DFT results

cubic double perovskite lead magnesium tungstate | r²SCAN | bulk modulus: 147 GPa
rhombohedral aluminium carbide [R3̄m] | derived from a search for surface states (r²SCAN) | share of the crystal's semilocal gap that the face keeps: 94 %
NbVO₅ [Pnma] | HSE06 | calculated band gap: 3.3 eV
scandium tellurate [P321] | an optimally tuned hybrid with spin-orbit coupling | calculated band gap: 5.8 eV
HfTi₅C₄(100) surface [C2/m] | PBEsol | surface energy: 1.9 J/m2
NaHgGe [P21/c], (10-1) surface | LDA | work function: 3.9 eV
Cu₇Ga [Fm3̄m] | r²SCAN | bulk modulus: 156 GPa
CaPd₄P₂ [P4₂/mnm] | r²SCAN | bulk modulus: 144 GPa
InZr4Te8 [R-3m], neutral Te vacancy, Te-rich | r²SCAN+rVV10 | formation energy: 2.6 eV
ScHf₄N₅ [R3̄m] | r²SCAN | bulk modulus: 267 GPa
Y7RhV8O32 [I-4], (101) surface | r²SCAN (remark: may be polar) | surface energy: 1.0 J/m2
GeTe₇S₈O₃₂ [P1] | HSE06 | calculated band gap with spin-orbit coupling: 4.14 eV | density: 3.89 g/cm³ | energy above competing phases: 109 meV/atom
TaS₅ [Cmcm] | rev-vdW-DF2 | density: 4.51 g/cm³ | states at Fermi level: 0.28 per eV per atom
La₂Ni₉Al [Cmmm], double counting: fixed, kelvin: 600, wavelength: 633 | r²SCAN+DMFT at 600 K with a fixed double counting | paramagnet's gap in DMFT's optics: 0.0 eV | reflectance at 633 nm by DMFT: 62 % | absorption coefficient at 633 nm by DMFT: 76.5 per μm | weight of the conductivity under 0.5 eV by DMFT, as a share of the bands': 92 % | solar absorptance of a metal's flat surface by DMFT: 37 % | daylight transmittance of a metal's 10 nm film by DMFT: 23 %
SmNi2Sn2 [P21/m], (11-2) surface, no spin | r²SCAN | work function: 4.2 eV
Ga₇Al₂₄AsN₃₂ [Cm] | r²SCANh | net magnetic moment: 0.0 μB/atom
SrCu₉Si₂(211) surface [I4₁/amd] | r²SCAN | surface energy: 1.4 J/m2
orthorhombic lanthanum gallate [Pnma] | HSE06 | calculated band gap: 5.5 eV; vs experiment: band gap = 4.4 eV
BaDyFe₄O₇ [P1], point defect Naᵢ | r²SCAN+U (remark: 4f moments left out) | binding energy of one added Na atom: -0.61 eV | voltage for one added Na atom: -0.61 V | volume that one added Na atom takes up: 9.2 Å³ | change of the cell's net moment with one Na atom added: -3 μB
La3CuSnS7 [P63] | HSE06 | calculated band gap: 2.9 eV
Rh₇B₃(101̄2) surface [P6₃mc] | r²SCAN | surface energy: 2.2 J/m2
PtAg5 [P-3m1] | r²SCAN | mean surface energy of the equilibrium shape: 1.04 J/m² | flatness of the equilibrium shape: 1.07 | elongation of the equilibrium shape: 1 | sphericity of the equilibrium shape: 0.93 | formation energy of a 5 nm particle: 0.116 eV per atom
CaPtGa₄(021) surface [Cmcm] | r²SCAN+rVV10 | surface energy: 1.2 J/m2
Na₈Tl₇PbNi₈F₄₈(0001) surface [P312] | r²SCAN (remark: may be polar) | surface energy: 0.4 J/m2
NaCu₁₁(PO₄)₄ [Cm] | r²SCANh | density: 4.89 g/cm³ | energy above competing phases: 102 meV/atom
S₂O₅F₂ [P4̄2₁c] | an optimally tuned hybrid | calculated band gap: 11.3 eV
MgTi₄N₅ [R3̄m] | r²SCAN | volume: 10 Å³/atom
Y₈C₃O₂ [C2/m] | LDA | volume: 19 Å³/atom
pseudowollastonite-type strontium germanate [C2/c], point defect Fᵢ | r²SCAN, against HSE06's band edges | defect's donor level, below the conduction-band bottom: 3.75 eV | defect's acceptor level, above the valence-band top: 1.53 eV | defect's deepest level, from the nearer band edge: 1.53 eV
CaAg₁₆Mg₇Ge₈O₃₂ [I4̄] | r²SCAN | volume: 14 Å³/atom
LaOsGe3 [I4mm], (105) surface | r²SCAN | surface energy: 1.3 J/m2
Bi₇ScTi₁₆O₄₄ [P1] | r²SCANh | calculated band gap: 3.5 eV